CuC6O4N8H4 (P-1): calculated and measured properties

Volume. Calculations give 10.65 Å³/atom with r2SCAN+rVV10. In the lab it is 10.96 Å³/atom (123 K, diffraction).